Simulation summary

Experimentally, unstrained La2O3 (P-3m1) has a band gap of 6.0 eV. With GW (G0W0 from PBE), we obtain for hexagonal lanthanum sesquioxide (+1.2% (0001) biaxial strain) a calculated E$_{g}$ of 5.23 eV. With DFT (PBE), we obtain for rock-salt stannous telluride [Fm$\bar{3}$m] (at a pressure of 6 GPa) (remark: doubtful) a Gruneisen gamma at 300 K of 1.570. With DFT (PBEsol), we obtain for zinc-blende AlP [F-43m] a G$_{VRH}$ of 45.88 GPa, a Hill Young's modulus E$_{H}$ of 117.1 GPa, an elastic stiffness c11 of 128.3 GPa, an elastic stiffness c12 of 66.47 GPa, an elastic stiffness c44 of 59.77 GPa and a maximum phonon frequency at Γ (simulation cell) of 433.9 cm^-1. With DFT (PBE), we obtain for K$_{2}$PdC$_{2}$ [P$\bar{3}$m1] (under uniaxial strain of +0.5% in the [0001] direction) an electron effective mass m* of 0.37 mₑ. With DFT (PBEsol), we obtain for MoAg [Pmma] a DOS near E$_{F}$ (about ±0.2 eV) of 0.823 states/eV per atom, an average electron speed at the Fermi level of 3.865 10⁵ m/s, a polarization-averaged intraband plasma energy of 5.345 eV and a ⟨ρλ⟩ (orientational average) of 8.327 10⁻¹⁶ Ω m². As measured, Li2S (Fm-3m) at ambient pressure has a volume of 15.62 Å³/atom (diffraction). Calculations on antifluorite Li2S [Fm-3m] (at 15 GPa) with WC yield a volume of 12.3 Å3/atom. Calculations on AgIn [P-6m2] with PET-MAD-S 1.6 (machine-learned potential) (remark: without LO-TO splitting) yield a highest-frequency Γ mode without LO–TO splitting of 144 cm^-1. With GW (G0W0 from PBE), we obtain for KO$_{3}$Br [R3m] a calculated minimum vertical band gap of 6.122 eV. Calculations on ordered Hf$_{0.25}$Zr$_{0.25}$Ti$_{0.5}$N [Cmmm] with DFT (r2SCAN) yield a DOS near E$_{F}$ (about ±0.2 eV) of 0.410 states/eV per atom. With DFT (PBE), we obtain for YScAl$_{2}$N$_{4}$ [R$\bar{3}$m] a directionally averaged hole effective mass (harmonic mean) of 0.454 mₑ. With DFT (PBEsol), we obtain for ZrVSi$_{2}$ [P4/mmm] a volume of 16.7 Å3/atom. With DFT (PBEsol), we obtain for Al3N2As [P3m1] a mass density of 3.752 g/cm^3, a mean distance to the closest neighbouring atom of 1.986 Å, a unit-cell edge length a of 3.282 Å, a lattice parameter c of 8.724 Å and a ⟨d⟩ from the As site to its 4 NNs of 2.377 Å.